Computed values

| formula | space group | case | functional | remark | net magnetic moment μ [μ_B/atom] | measured |
|---|---|---|---|---|---|---|
| Cu2Sb-type MnAlGe | P4/nmm | -2.25% biaxial strain in the (001) plane, other dimensions held | DFT-LDA | - | 0.7 | unstrained MnAlGe (Cu2Sb type, P4/nmm): saturation moment per atom = 0.567 μB (spontaneous moment) |
| CoCu6Al | P4/mmm | - | SOGGA | - | 0.0 | - |
| Ba3Tb2O5Cl2 | I4/mmm | +2.4% biaxial strain in the (110) plane, other dimensions held | DFT (PBEsol) | - | 1.0 | - |
| tetragonal NiPt2Co3Pd2 | I-4m2 | on the lattice of Fe2Co3Pt2Ni | HSE12 | - | 1.1 | - |
| UFeS3 | Cmcm | +1.6% uniaxial strain along [001] | r2SCAN meta-GGA | doubtful: it relaxed to a cell whose proportions differ from the given one's by over 8% | 1.2 | - |
| orthorhombic CrZr4CN4 | Imm2 | - | N12 | - | 0.2 | - |
| tetragonal Ag3Mn2 | I4/mmm | - | BEEF-vdW | not the ground state | 1.6 | - |
| rhombohedral Cr2Ti2HfN5 | R3m | - | r2SCAN meta-GGA | - | 0.5 | - |
| CrTe2 | Pnnm | -0.5% biaxial strain in the (001) plane | HSE06 hybrid DFT | not the ground state | 0.0 | unstrained CrTe2 (P-3m1): saturation moment per atom = 0.7 μB (magnetisation) |
| cubic Ag3Mn | Pm-3m | - | DFT (PBEsol) | not the ground state | 1.1 | - |
| orthorhombic Cu3BaO4 | Cmmm | +1.5% uniaxial strain along [001] | r2SCAN-L | doubtful | 0.1 | - |
| orthorhombic FeMnYSi2 | F222 | at 3 GPa | DFT-LDA | - | 0.5 | - |